Computed values

compound  symmetry  system  functional  result  lab value
Zr4Al3C6  P63/mmc, #194  -  r²SCAN  lattice constant a 3.348 Å; lattice constant c 33.04 Å; density 5.363 g/cm³; mean distance to the nearest neighbour 2.169 Å; shortest distance from C to its first shell of neighbours 1.933 Å; longest distance from C to its first shell of neighbours 2.401 Å  -
Hf2ZrSi3N8  P1, #1  -  GGA-PBEsol  lattice constant a 5.730 Å; lattice constant b 5.735 Å; lattice constant c 5.752 Å; density 6.611 g/cm³; mean distance to the nearest neighbour 1.804 Å  -
MgCdSSe  Pmm2, #25  -  GGA-PBEsol  lattice constant a 4.168 Å; lattice constant b 4.168 Å; lattice constant c 17.52 Å; density 4.054 g/cm³; mean distance to the nearest neighbour 2.519 Å; shortest distance from Mg to its first shell of neighbours 2.463 Å  -
HfZrTiN3  Imm2, #44  under uniaxial strain of +0.75% in the [100] direction  GGA-PBEsol  lattice constant a 3.159 Å; lattice constant b 4.438 Å; lattice constant c 9.369 Å; density 9.093 g/cm³; mean distance to the nearest neighbour 2.193 Å; shortest distance from N to its first shell of neighbours 2.184 Å  -
PdAuSn2  P-3m1, #164  under uniaxial strain of +1% in the [0001] direction  GGA-PBEsol  lattice constant a 4.145 Å; lattice constant c 5.645 Å; density 10.69 g/cm³; mean distance to the nearest neighbour 2.759 Å; shortest distance from Pd to its first shell of neighbours 2.738 Å; longest distance from Pd to its first shell of neighbours 2.823 Å  -
TaNb3As2Bi2  Cm  -1.5% biaxial strain in the (010) plane  GGA-PBEsol  lattice constant a 12.22 Å; lattice constant b 3.650 Å; lattice constant c 7.258 Å; density 10.99 g/cm³; mean distance to the nearest neighbour 2.647 Å; shortest distance from Ta to its first shell of neighbours 2.559 Å  -
Heusler CrFe2Al  -  -  GGA-PBEsol  lattice constant a 5.596 Å; density 7.227 g/cm³; mean distance to the nearest neighbour 2.423 Å  a = 5.805 Å (L2_1)
TaNbMo3  R3m, #160  under uniaxial strain of +2.4% in the [1-100] direction  GGA-PBE  lattice constant a 4.612 Å; lattice constant c 13.88 Å; density 11.11 g/cm³; mean distance to the nearest neighbour 2.737 Å; shortest distance from Ta to its first shell of neighbours 2.768 Å; longest distance from Ta to its first shell of neighbours 3.233 Å  -
8H-zinc sulfide  -  -  GGA-PBE  lattice constant a 3.846 Å; lattice constant c 25.15 Å; density 4.019 g/cm³; mean distance to the nearest neighbour 2.355 Å; shortest distance from Zn to its first shell of neighbours 2.355 Å; longest distance from Zn to its first shell of neighbours 2.360 Å  a = 3.82, c = 24.96 Å (8H); ZnS (β, hexagonal 6mm, P63mc): density = 4.1 g/cm³ (single crystal)
BaLaCoO4  Aea2, #41  -  PBE+U  lattice constant a 5.500 Å; lattice constant b 5.498 Å; lattice constant c 13.64 Å  -
ζ′-Au5Sn  -  (0001) in-plane biaxial strain of -1.5%  GGA-PBE  lattice constant a 5.085 Å; lattice constant c 15.00 Å; density 16.36 g/cm³; mean distance to the nearest neighbour 2.917 Å; shortest distance from Sn to its first shell of neighbours 2.937 Å; longest distance from Sn to its first shell of neighbours 3.027 Å  unstrained Au5Sn (ζ', hcp, R32): density = 17.08 g/cm³; unstrained Au5Sn (R32): a = 5.092, c = 14.333 Å (diffraction)
Sr5Co2MnO10  Cm, #8  -  PBE+U  lattice constant a 7.541 Å; lattice constant b 7.529 Å; lattice constant c 9.829 Å; β of the conventional cell 112.5 °  -
Li6SiWTe8  P-42m, #111  (001) in-plane biaxial strain of -0.8%  GGA-PBE  lattice constant a 6.618 Å; lattice constant c 13.15 Å; density 3.674 g/cm³; mean distance to the nearest neighbour 2.630 Å; shortest distance from Te to its first shell of neighbours 2.554 Å; longest distance from Te to its first shell of neighbours 2.859 Å  -
Al4Te2SeS  P3m1, #156  (0001) in-plane biaxial strain of -1.6%  PBE+D3(BJ)  lattice constant a 3.798 Å; lattice constant c 16.64 Å; density 3.788 g/cm³; mean distance to the nearest neighbour 2.504 Å; shortest distance from Se to its first shell of neighbours 2.472 Å; longest distance from Se to its first shell of neighbours 2.472 Å  -
Eu2Sr3Sn2P6  Pbam, #55  -  PBE+U  lattice constant a 12.25 Å; lattice constant b 13.81 Å; lattice constant c 4.157 Å  -
MgZnO2  R-3m  -  GGA-PBEsol  lattice constant a 3.007 Å; lattice constant c 14.62 Å; density 5.296 g/cm³; mean distance to the nearest neighbour 2.112 Å; shortest distance from Mg to its first shell of neighbours 2.104 Å; longest distance from Mg to its first shell of neighbours 2.104 Å  -